compound, symmetry, case, experiment, functional, remark, atomic volume [Å3/atom]
AuAg2CuIn, "R3m, no. 160", -, -, PET-MAD-S 1.6 (machine-learned potential), -, 17.5
AlB3N4, "Pmm2, no. 25", at 4 GPa, -, CHGNet 0.3.0+D3(BJ) (machine-learned potential), -, 9.0
Ba3HfTi2O9, "P4mm, no. 99", -, -, SevenNet-l3i5+D3(BJ) (machine-learned potential), doubtful, 13.5
TiVC2, "P4/mmm, no. 123", -, -, PBE, -, 9.6
HfMoS4, "P-6m2, no. 187", -, -, rev-vdW-DF2, -, 19.5
L12 TiZn3, Pm-3m, -, volume = 15.20 Å³/atom (diffraction), WC, -, 14.3
Al, "P6/mmm, no. 191", -, Al (Fm-3m): volume = 16.60 Å³/atom (diffraction), SCAN, -, 16.9
ilmenite-type ZnSnO3, R-3, +1.5% biaxial strain in the (0001) plane, -, rigid-ion Morse (force field), -, 11.4
AsP2, "C2/m, no. 12", -, -, PBE+D3(BJ), -, 15.8
4H-SiC, -, -, SiC (R3m): volume = 10.33 Å³/atom (diffraction), RPBE, -, 10.7
hexagonal LiO, P63/mmc, -, volume = 8.37 Å³/atom (diffraction), PET-OMAD-S+D3(BJ) (machine-learned potential), -, 7.6
CuPt-ordered In0.5Ga0.5P, "R3m, no. 160", ε_biax = +1.5% in the (0001) plane, -, MACE-MPA-0+D3(BJ) (machine-learned potential), -, 23.6
Na2Sr2CS, "P-6, no. 174", uniaxial strain ∥ [0001]: +1.5%, -, PBEsol, -, 21.6
tetragonal PbTiO3, "P4mm, no. 99", -, "volume = 12.66 Å³/atom (90 K, diffraction)", MACE-MPA-0+D3(BJ) (machine-learned potential), -, 13.5
Sn3PtS8, "C2/m, no. 12", -, -, r²SCAN+rVV10, -, 22.0
orthorhombic Cd2SnO4, -, -, volume = 12.51 Å³/atom (diffraction), SevenNet-l3i5 (machine-learned potential), -, 13.3